V$_{2}$MnFe (P4/mmm) / PET-OMat-S (machine-learned potential) / atomic volume 11.8 Å3/atom
monoclinic Ga$_{2}$O$_{3}$ (100) surface, 18.2-Å-thick slab / SevenNet-l3i5 (machine-learned potential) / γ$_{surf}$ 0.44 J/m2
Cs$_{2}$SnI$_{6}$ (Fm$\bar{3}$m), neutral Sn-on-I antisite defect (Sn$_{I}$), cell size N$_{atoms}$ = 36 / DFT (r2SCAN) (remark: doubtful: the moment doesn't fit the electron count, so bands are partly filled on this k-mesh) / total spin moment per cell 0.501 Bohr magnetons / maximum site-projected spin moment 0.041 Bohr magnetons
LaAgF4 (R-3m), neutral F interstitial, 24-atom cell / DFT (PBEsol) / maximum host-atom displacement 1.454 Å
Ca$_{2}$N (11$\bar{2}$0) surface (R$\bar{3}$m), 9.0-Å-thick slab / DFT (PBE) / γ$_{surf}$ 0.82 J/m2
MnCoB$_{2}$ (100) surface (Pmn2$_{1}$), 6.0-Å-thick slab / DFT (PBE) / total magnetic moment per atom 0.53 μ_B/atom
C15b Laves phase CaMgNi$_{4}$, Ag substituting for Mg (Ag$_{Mg}$), 1 of 4 replaced / DFT (PBEsol) / ΔE$_{sub}$ 0.65 eV
body-centered cubic K / MACE-MPA-0 (machine-learned potential) / atomic volume 74.8 Å3/atom; vs experiment: volume 72.23 Å³/atom (78 K, diffraction)
Fe, (001) film, approximately 8 Å thick, with Ni on the outermost Fe sites / DFT (PBE) (remark: doubtful: the cells may be in different spin or electronic states, so their differences needn't come from the stated change) / total magnetic moment per atom 1.76 μ_B/atom
rutile VO$_{2}$ (100) surface, 6.9-Å-thick slab / DFT (PBE) / density of states within about 0.2 eV of the Fermi energy 0.413 states/eV per atom / spin polarization around the Fermi energy 95.72 % / maximum site-projected spin moment 1.100 Bohr magnetons
Pt3Ni4 (C2/m), (100) surface, 16.0 Å film / DFT (PBE) / γ$_{surf}$ 2.02 J/m2
Zr$_{2}$Ir (101) surface (I4/mcm), 10.6-Å-thick slab / DFT (r2SCAN) / calculated band-gap energy 0.00 eV; vs experiment: bulk Zr2Ir (I4/mcm): band gap 0 eV (a metal, no gap)